DFT results

CsCuO(110) slab (space group Cmcm) | r2SCAN+U | surface energy: 0.2 J/m2
AlSb (space group F-43m) | HSEsol | formation energy: -0.3 eV/atom [experiment: formation enthalpy -50.2 kJ/mol, or -0.26 eV/atom (zincblende, 300 K)]
ordered Mg0.8Cd0.2Te (space group R3m) | Boltzmann equation in the hybrid HSE06 | share of the lattice thermal conductivity that is tunnelling between modes at 300 K by the Boltzmann equation in HSE06: 0.85 % | ratio of the best direction's lattice thermal conductivity to the worst's at 300 K by the Boltzmann equation in HSE06: 1.61 | lattice thermal conductivity in its worst direction at 300 K by the Boltzmann equation in HSE06: 5.64 W/(m K) | mean width of the phonons, as a share of their frequency, at 300 K by the Boltzmann equation in HSE06: 1.01 % | mean lattice thermal conductivity in HSE06 at 300 K: 7.9 W/(m K)
AgAsO2(001) slab (space group Pbca) | r2SCAN meta-GGA | ionization potential: 5.5 eV
ilmenite-type MgGeO3 | r2SCANh | calculated band gap: 5.9 eV [experiment: MgGeO3 (Pbca): optical gap 5.68 eV (polycrystal, 295 K, diffuse reflectance)]
Ca2PrRh (space group Pnma) | r2SCAN meta-GGA | ratio of the second-greatest to the greatest of the three principal plasma energies: 0.98 | share of sunlight that a flat surface absorbs: 44 % | transmittance of daylight through a film 10 nm thick: 30 % | plasmonic quality −ε1/ε2 at 633 nm: 0.19 | reflectance at 633 nm: 55 % | contrast of the reflectance between polarisations at 633 nm: 8 points
Si2BP (space group I-42d) | r2SCAN+rVV10 | lattice thermal conductivity in its best direction at 300 K by the Boltzmann equation in r2SCAN: 165.25 W/(m K)
rucklidgeite (PbBi2Te4) | AMSET without the carriers' screening of phonons (r2SCAN's bands fitted to HSE06's, with spin-orbit coupling) | Seebeck coefficient with 10¹⁹ electrons per cm³ at 600 K by AMSET: -145 μV/K | rate at which polar phonons scatter electrons in the pure crystal at 600 K: 70.9 per ps | share of polar phonons in the pure crystal's scattering of electrons at 600 K: 92 % | conductivity with 10¹⁹ electrons per cm³ at 600 K by AMSET: 233 S/cm
LiTaTeO6 (space group R3) | r2SCAN, quasi-harmonic to first order | thermal expansion along c at 300 K by r2SCAN: 0.7 10⁻⁶/K
MnIrO4 (space group I4_1md) | Boltzmann equation in the hybrid HSE06 (remark: without scattering by spins) | ratio of the best direction's lattice thermal conductivity to the worst's at 300 K by the Boltzmann equation in HSE06: 1.24 | lattice thermal conductivity in its worst direction at 300 K by the Boltzmann equation in HSE06: 50.39 W/(m K) | mean lattice thermal conductivity in HSE06 at 300 K: 54.38 W/(m K)
ScFeGe2 (space group Pbam) | r2SCAN meta-GGA | density: 6.50 g/cm³ | energy above competing phases: 9 meV/atom | cohesive energy: 4.59 eV/atom | states at Fermi level: 0.44 per eV per atom
SrCa2Ag (space group Cmcm) | r2SCAN, from the Fermi surface | mean plasma frequency: 3.27 eV
Lu2UO6 (space group Immm) | r2SCAN meta-GGA | formation energy: -3.7 eV/atom
rutile GeO2 (space group P4_2/mnm) | r2SCAN with independent particles and HSE06's gap | Abbe number: 51.3 | spread of the onset of absorption between polarisations: 0.92 eV | electronic permittivity by independent particles: 3.66 | limiting solar efficiency of a film 500 nm thick: 0.0 % | absorption coefficient at 589 nm: 0.00 per μm [experiment: electronic permittivity 4.4 (along c)]
MgZrO3 (space group R3c) | r2SCAN meta-GGA | shear modulus: 89 GPa | Young's modulus: 226 GPa
Pr2MgGeO6 (space group P21/c) | HSE06 hybrid DFT | formation energy: -2.9 eV/atom